1. trigonal AgAlS2 in #156, Pt on the Al site, substituted fraction x = 1/9: r²SCAN+rVV10 substitutional energy 2.91 eV
2. W2Al5 in P4/mbm, neutral W vacancy, 42-atom cell, W-rich: r2SCAN formation energy E_f 1.27 eV
3. orthorhombic VPd5 (010) surface in #65, t_film = 5.7 Å: PBEsol work function Φ 4.69 eV
4. cubic CsRbCa2H6 in #225: HSE06 crystallographic density D_x 2.646 g/cm³, mean nearest-neighbour (NN) spacing 2.476 angstrom, a-axis length 9.145 angstrom, avg. distance from Rb to its 12 NNs 3.233 angstrom, avg. distance from Cs to its 12 NNs 3.233 angstrom
5. famatinite-type Cu3SbSe4, Bi on the Sb site, substituted fraction x = 1/4: PBEsol N(E) within ~0.4 eV of E_F 0.430 states/eV per atom
6. tetragonal K3RbCl8F4 in #139: HSE06 m_e* 0.62 mₑ
7. trigonal Ta2NbWS8 in #156, Cl on the S site (site 4 of 8), substituted fraction x = 1/32: HSE06 (remark: doubtful: it includes the strain energy of another functional's geometry) substitutional energy -0.86 eV
8. monoclinic Ga2Al3N5 (001) surface in #12, t_film = 9.2 Å: HSE06 computed electronic band gap 2.89 eV [lab value: Al0.6Ga0.4N (alloy, wurtzite, P63mc): band gap = 4.72 eV (film, 295 K, optical transmission)]
9. tetragonal Ca6Sn2NF in #139, Sb on the Sn site, substituted fraction x = 1/6: PET-OMat-S (machine-learned potential) substitutional energy -0.33 eV
10. tetragonal RuRh4Al5 (110) surface in #123, t_film = 8.4 Å: HSE06 computed electronic band gap 0.00 eV
11. rhombohedral LaNiSi2 (11-20) surface in #166, t_film = 3.9 Å: PBEsol computed electronic band gap 0.00 eV
12. rhombohedral BaBiO3 (11-20) surface, t_film = 9.3 Å: HSE06 surface energy 0.52 J/m²
13. orthorhombic MgZnSe2 in #65: PBEsol atomic volume 25.5 Å³ per atom
14. orthorhombic P2S3 in #31, two-dimensional crystal, N = 2 layers: r²SCAN+D3(BJ) reciprocal of the direction-averaged inverse hole effective mass 3.194 mₑ
15. trigonal CaMn2I6 in #162, Te on the I site, substituted fraction x = 1/18: vdW-DF-C09 (remark: doubtful: it includes the strain energy of another functional's geometry) substitutional energy 1.96 eV
16. tetragonal Ni6Zn2N in #123, Hg on the Zn site, substituted fraction x = 1/8: r2SCAN substitutional energy 1.22 eV
17. tetragonal MgIrZn2 (100) surface in #139, t_film = 7.6 Å: HISS+SOC (remark: doubtful) N(E) within ~0.2 eV of E_F 0.433 states/eV per atom
18. monoclinic K2Cu2GeS4 in #13, Al on the Ge site, substituted fraction x = 1/4: WC (remark: doubtful: it includes the strain energy of another functional's geometry) substitutional energy -1.57 eV
19. A15-type V3Ge, neutral Ge vacancy defect, 32-atom simulation cell, V-rich chemical potentials: r2SCAN formation energy E_f 3.49 eV
20. trigonal AuSnBi (11-20) surface in #156, t_film = 6.3 Å: HSE06 (remark: doubtful: it includes the strain energy of another functional's geometry) surface energy 0.47 J/m²
21. cubic AgAuSn in #216, neutral Au vacancy defect, supercell size: 24 atoms, reference: pure elements: r2SCAN formation energy E_f 0.91 eV
22. orthorhombic Ti5Ir6Zn in #71: PBEsol atomic volume 14.4 Å³ per atom
23. tetragonal YRu2Ga2C in #123, Ag on the Ru site, substituted fraction x = 1/8: PBEsol N(E) within ~0.4 eV of E_F 0.472 states/eV per atom
24. tetragonal CaPd6Bi in #123, Sc on the Ca site, substituted fraction x = 1/4: HSE06 substitutional energy -1.51 eV
25. hexagonal Y3CuSnS7 in #173, Bi on the S site (site 1 of 3), substituted fraction x = 1/14: MS-PBEl total magnetic moment per cell 1 Bohr magnetons, largest single-site spin moment (m_max) 0.290 Bohr magnetons
26. monoclinic Y3Ag2Si4 in #12, neutral Y vacancy defect (site 1 of 2), supercell size: 27 atoms, reference: pure elements: PBEsol formation energy E_f 3.85 eV
27. hexagonal CrNi5 in #189: MEAM (force field) frequency of the lowest Γ-point optical mode (negative values denote imaginary frequencies) 150.8 cm^-1
28. Cd2Zn4S5Se in Pm, Ga substituting for Cd (next to 3 S and 1 Se), 1 in 4: HSE06 computed max. energy gap near E_F 1.950 eV, computed energy of the lowest unoccupied state relative to the highest occupied state 0.000 eV
29. D022 NbAl3, Cd on the Nb site, doped with 20% cadmium: HSE06 N(E) within ~0.4 eV of E_F 0.266 states/eV per atom
30. AgCd2GaTe4 in I-42m, In substituting for Ga, 1 in 4: evGW0@r²SCAN computed max. energy gap near E_F 1.207 eV, computed energy of the lowest unoccupied state relative to the highest occupied state 1.207 eV
31. triclinic FePO4 in #2: r2SCAN a-axis length 5.268 angstrom, lattice parameter b 5.319 angstrom, lattice constant c 6.337 angstrom
32. tetragonal CmSe2 in #129, Br on the Se site (8-fold site), substituted fraction x = 1/16: HSE06 largest single-site spin moment (m_max) 6.830 Bohr magnetons